DFT results

* B1 LaS, under biaxial strain of +2% in the (001) plane, other dimensions fixed: PBEsol ρph(300 K) in the ab plane 17.02 micro-ohm cm, phonon contribution to the c-axis resistivity at 300 K 14.80 micro-ohm cm, electron-phonon mass enhancement parameter λ 0.388, electron mean free path at 300 K 7.362 nm [expt.: unstrained LaS (NaCl type, Fm-3m): resistivity = 30 μΩ cm]
* ZrNbN2 (P-6m2, No. 187): r2SCAN ρph(300 K) in the ab plane 46.95 micro-ohm cm, phonon contribution to the c-axis resistivity at 300 K 21.82 micro-ohm cm, electron-phonon mass enhancement parameter λ 0.568, electron mean free path at 300 K 4.523 nm
* hexagonal ReB2, +1% [0001] uniaxial strain: r2SCAN ρph(300 K) in the ab plane 13.18 micro-ohm cm, phonon contribution to the c-axis resistivity at 300 K 3.120 micro-ohm cm, electron-phonon mass enhancement parameter λ 0.238, electron mean free path at 300 K 16.80 nm
* TaMoCN (P3m1, No. 156): r2SCAN ρph(300 K) in the ab plane 32.42 micro-ohm cm, phonon contribution to the c-axis resistivity at 300 K 36.25 micro-ohm cm, electron-phonon mass enhancement parameter λ 0.364, electron mean free path at 300 K 7.831 nm
* hcp Li (P6_3/mmc, No. 194), +3% [0001] uniaxial strain: r2SCAN ρph(300 K) in the ab plane 8.401 micro-ohm cm, phonon contribution to the c-axis resistivity at 300 K 9.376 micro-ohm cm, electron-phonon mass enhancement parameter λ 0.341, electron mean free path at 300 K 12.22 nm [expt.: unstrained Li (Im-3m): resistivity = 9.28 μΩ cm (polycrystal, 293 K, handbook value), resistivity = 9.47 μΩ cm (298 K); unstrained Li (phase not stated): electron–phonon coupling constant = 0.41 (empirical, from tunnelling, Tc and specific heat)]
* IrRhAl2 (P4/mmm, No. 123), 1:1 superlattice: r2SCAN ρph(300 K) in the ab plane 5.434 micro-ohm cm, phonon contribution to the c-axis resistivity at 300 K 5.739 micro-ohm cm, electron-phonon mass enhancement parameter λ 0.165, electron mean free path at 300 K 59.88 nm
* Hf2TiZrN4 (I-4m2, No. 119), at the lattice parameters of Hf2TiNbN4: PBEsol ρph(300 K) in the ab plane 14.18 micro-ohm cm, phonon contribution to the c-axis resistivity at 300 K 17.74 micro-ohm cm, electron-phonon mass enhancement parameter λ 0.729, electron mean free path at 300 K 4.782 nm
* TiTaN2 (P-6m2), on the lattice of HfTaN2: r2SCAN (remark: doubtful: the k-mesh, or the interpolation on it, may be too coarse) ρph(300 K) in the ab plane 117.4 micro-ohm cm, phonon contribution to the c-axis resistivity at 300 K 46.74 micro-ohm cm, electron-phonon mass enhancement parameter λ 1.146, electron mean free path at 300 K 2.153 nm
* ZrTaC2 (P4/nmm, No. 129), 2:2 superlattice: PBEsol ρph(300 K) in the ab plane 19.94 micro-ohm cm, phonon contribution to the c-axis resistivity at 300 K 28.59 micro-ohm cm, electron-phonon mass enhancement parameter λ 0.504, electron mean free path at 300 K 6.723 nm
* Be (P6_3/mmc, No. 194): r2SCAN (remark: doubtful) ρph(300 K) in the ab plane 2.889 micro-ohm cm [expt.: resistivity = 3.21 μΩ cm (in the basal plane, 293 K, critical evaluation of published data)]
* RuO2 (P4_2/mnm, No. 136), +0.5% [001] uniaxial strain: PBEsol ρph(300 K) in the ab plane 37.16 micro-ohm cm, phonon contribution to the c-axis resistivity at 300 K 39.02 micro-ohm cm, electron-phonon mass enhancement parameter λ 0.824, electron mean free path at 300 K 4.462 nm [expt.: unstrained RuO2 (P42/mnm): resistivity = 50 μΩ cm (approximate value), resistivity = 36 μΩ cm (along c, 295 K, AC four-probe)]
* hexagonal WC: PBEsol ρph(300 K) in the ab plane 11.11 micro-ohm cm, phonon contribution to the c-axis resistivity at 300 K 11.21 micro-ohm cm, electron-phonon mass enhancement parameter λ 0.155, electron mean free path at 300 K 25.12 nm [expt.: resistivity = 20 μΩ cm (δ-WC, hexagonal)]